* C20H12As4S4 (space group C2/c): DD-RSH-CAM calculated smallest direct gap 2.073 eV
* CsCN (caesium cyanide) (space group Pmmn): DD-r²SCANH calculated band gap 9.45 eV
* MgBi2O6 (space group P42/mnm), uniaxial strain ε = +3% along [110]: TM energy relative to the unstrained cell 7.640 meV/atom, uniaxial stress, positive in tension 6.695 GPa
* ThMn2Si2 (space group I4/mmm), ↑↑ spin arrangement: HSEsol density of states within about 0.4 eV of the Fermi level 0.414 states/eV per atom, spin polarisation near the Fermi level -45.49 %, largest spin moment on one atom 3.381 μB [expt.: ThMn2Si2 (tetragonal, I4/mmm): ordered moment 1.75 μB (for Mn)]
* CoCu2 (space group P-3m1), -1.5% biaxial strain parallel to (0001): MEAM (force field) energy relative to the unstrained cell 5.185 meV/atom, mean in-plane stress, positive in tension -4.933 GPa
* CsCl-type ruthenium monoaluminide: DFT (PBEsol) volume 13.2 Å³/atom [expt.: volume 13.39 Å³/atom (diffraction)]
* CsZn2I5 (space group C2): SCAN (remark: doubtful: it includes the strain energy of another functional's geometry) formation energy -1.09 eV/atom
* Mo2WRu4Co (space group C2/m): OFR2 density of states within about 0.2 eV of the Fermi level 0.877 states/eV per atom
* NaZnSb (sodium zinc antimonide) (space group P4/nmm), +3% biaxial strain parallel to (001): DFT-LDA volume 23.2 Å³/atom [expt.: unstrained NaZnSb (P4/nmm): volume 24.61 Å³/atom (diffraction)]
* CuAgSb2Se4 (space group Pmn21): r2SCAN meta-GGA electron effective mass 0.27 m_e
* L21 MnNi2Sb, uniaxial strain ε = +1% along [001]: DFT (PBEsol) volume 13.3 Å³/atom [expt.: unstrained MnNi2Sb (Fm-3m): volume 13.50 Å³/atom (diffraction)]
* Fe4Pt3Ni2 (space group C2/m): DFT (PBEsol) density 13.63 g/cm³, mean distance to the nearest neighbour 2.552 Å, lattice constant a 8.312 Å, lattice constant b 3.667 Å, lattice constant c 7.822 Å, β of the conventional cell 108.9 °
* Sc2NiAl4Ge2 (space group I4/mmm): PET-OMat-S (machine-learned potential) bulk modulus 91 GPa
* CoNi2Ga (space group P4/mmm): TM volume 11.1 Å³/atom
* Pd5S (space group C2/m): r2SCAN meta-GGA elastic Debye temperature 256.1 K
* PbNb2S6 (space group P-31m): r2SCAN meta-GGA volume 24.0 Å³/atom